Calculated properties

Q: What does PBEsol give for Cs2SiAs2 [Ibam] (temperature: 300)?
A: The maximum directional κ_lat at T = 300 K from the phonon BTE with PBEsol force constants is 1.85 W/(m K), the average lattice thermal conductivity of the isotopically pure crystal at 300 K (BTE, PBEsol) is 0.91 W/(m K), the PBEsol-BTE ratio of four-phonon to total scattering for heat-transporting modes at T = 300 K is 12.0 %, the phonon mean free path at 50% cumulative lattice thermal conductivity at 300 K (BTE, PBEsol) is 9.1 nm, the a-axis lattice thermal conductivity at 300 K (BTE, PBEsol) is 0.48 W/(m K) and the b-axis lattice thermal conductivity κ_lat at 300 K (PBEsol, phonon BTE) is 0.37 W/(m K).

Task: estimate the HSE06 result for AgCuCdSiSe₄ [#82].
Answer: calculated minimum direct energy gap 1.37 eV and bandgap calculated with spin–orbit coupling (SOC) 1.30 eV

Q: What does r2SCAN give for PrRe4Si2 [Cmmm] (remark: 4f moments left out)?
A: The magnetization M is 0.00 μB per atom.

Q: What does Boltzmann equation in r2SCAN give for Cu3VTe4 [P-43m]?
A: The wave-like tunneling fraction of the lattice thermal conductivity at 300 K from the Boltzmann transport equation with r2SCAN is 0.78 %, the anisotropy factor κ_lat(max)/κ_lat(min) at T = 300 K from the BTE with the r2SCAN meta-GGA is 1.00, the lattice thermal conductivity along the least conductive direction at 300 K (BTE, r2SCAN) is 6.37 W/(m K), the r2SCAN Boltzmann-equation mean phonon linewidth relative to frequency at 300 K is 0.79 % and the orientation-averaged phonon thermal conductivity at 300 K from r²SCAN Boltzmann transport calculations is 6.37 W/(m K).

Q: What does r2SCAN+rVV10 give for MgCdSe₂ [#31]?
A: The enthalpy of formation is -1.09 eV atom⁻¹.

Task: estimate the r2SCAN result for the (100) ZnSnGeAsP surface [#1].
Answer: γ_surf 0.59 J m⁻²

Q: What does r2SCAN give for the (103) TcCo₂In₄ surface [#123]?
A: The γ_surf is 1.34 J m⁻².

Q: What does HSE06 give for BaCuTeF [#129] (no spin)?
A: The cell volume per atom is 23.3 Å3/atom.

Q: What does the Bethe-Salpeter equation for an X-ray absorption spectrum (on r2SCAN's bands) give for jeppeite (potassium hexatitanate) (element: O, site: O7) (remark: at one of O's 7 sites)?
A: The O K-edge XANES first-peak cross section (BSE) is 1.98 Mb.

Task: estimate the r2SCAN+rVV10 result for half-Heusler zirconium nickel tin [#216].
Answer: enthalpy of formation -0.77 eV atom⁻¹

Task: estimate the r2SCAN+rVV10 result for KSnP [#186].
Answer: calculated Eg 1.17 eV

Q: What does r2SCAN give for mu-Nb6Co7 [R-3m]?
A: The K0 is 201 GPa.

Q: What does HSE06 give for chalcopyrite MgSnAs₂?
A: The Nv*K* for holes (HSE06) is 0.9, the HSE06 hole effective mass along the lightest direction is 0.41 m_e, the HSE06-calculated hole mass mh along the highest-mass direction is 0.58 m_e, the minimum same-k energy spacing between the topmost valence band and the next near the valence band maximum in HSE06 is 0.01 eV, the assured valence-band Fermi surface complexity factor Nv*K* from HSE06 is 0.9 and the assured DOS mass md* for holes from HSE06 is 0.46 m_e.

Task: estimate the r2SCAN result for the (110) BeSiSb₂ surface [#122].
Answer: ionization potential 4.90 eV

Task: estimate the r2SCAN result for Mg₂InSbN₄ [#31].
Answer: largest eigenvalue of κ_lat (r2SCAN, phonon BTE, T = 300 K) 61.15 W/(m K)

Q: What does r2SCAN give for wurtz-stannite Ag₂CdSiS₄?
A: The largest eigenvalue of κ_lat (r2SCAN, phonon BTE, T = 300 K) is 0.81 W/(m K).

Q: What does r2SCAN give for Hf₅ZrN₅ [#12]?
A: The magnetization M is 0.00 μB per atom.

Q: What does r2SCAN give for the (130) surface of Hf4ZrN6 [Cmcm]?
A: The work function Φ is 2.26 eV.

Task: estimate the Boltzmann equation in the hybrid HSE06 result for double perovskite Ba₂ScNbO₆.
Answer: proportion of lattice thermal conductivity due to interband phonon tunnelling at 300 K (Boltzmann transport, HSE06) 7.49 %, highest-to-lowest directional ratio of lattice thermal conductivity κl at 300 K obtained by solving the BTE with HSE06 1.00, smallest principal value of the lattice thermal conductivity tensor at 300 K (HSE06) 6.60 W/(m K), mean relative phonon linewidth at 300 K (BTE, HSE06) 2.33 % and HSE06-BTE ⟨κl⟩ at 300 K 6.60 W/(m K)

Task: estimate the r2SCAN+rVV10 result for CsMgI3 [P63/mmc].
Answer: cell volume per atom 40.2 Å3/atom

Task: estimate the linear response in r2SCAN result for Sc3AsS2 [C2/m] (spin-orbit: if heavy).
Answer: electron-phonon coupling constant 0.43

Task: estimate the r2SCANh result for Ti3SnO8 [P2].
Answer: static k value 42.7

Task: estimate the r2SCAN+U result for LiVO(PO₄)·2H₂O [#64].
Answer: cell volume per atom 9.2 Å3/atom
Experimentally, LiVO(PO4)·2H2O (Cmce) has a volume of 9.20 Å³/atom (223 K, diffraction).

Q: What does r2SCAN+U with the gap of HSE06, with independent particles give for murdochite-type Ni6MnO8 [Fm-3m]?
A: The Im(ñ) of the film at 248 nm is 0.76 and the thin-film refractive index (n) at λ = 248 nm is 3.17.

Q: What does r2SCAN+rVV10 give for RbScP₄O₁₂ [#15]?
A: The cell volume per atom is 12.2 Å3/atom.

Q: What does r2SCAN with independent particles and HSE06's gap give for HfZr2N4 [Cmcm]?
A: The IPA optical dielectric constant is 9.96, the maximum theoretical power conversion efficiency (PCE) of a solar absorber layer 500 nm thick is 12.7 % and the linear absorption coefficient at a wavelength of 589 nm is 19.63 per μm.

Task: estimate the r2SCAN result for iron(II) molybdate (FeMoO₄) [#2].
Answer: density 4.48 g/cm³, energy relative to competing phases 42 meV per atom and energy of cohesion 5.50 eV atom⁻¹
Measurements on FeMoO4 (β (MnMoO4 type, monoclinic), C2/m) find a density of 4.368 g/cm³ (X-ray density).

Task: estimate the r2SCAN result for Ti3Ta2B6 [Cmmm].
Answer: K0 260 GPa

Task: estimate the HSE06 result for Zn₂GeTe₄ [#121].
Answer: calculated minimum direct energy gap 1.62 eV

Task: estimate the r2SCAN+rVV10 result for AuInTe₂ [#15].
Answer: density 7.49 g/cm³, energy relative to competing phases 8 meV per atom and energy of cohesion 3.14 eV atom⁻¹

Q: What does r2SCAN+rVV10 give for Ca₂YSe₃ [#164]?
A: The cell volume per atom is 24.8 Å3/atom.

Q: What does r2SCAN+U give for the (100) spinel nickel germanate surface?
A: The γ_surf is 1.66 J m⁻².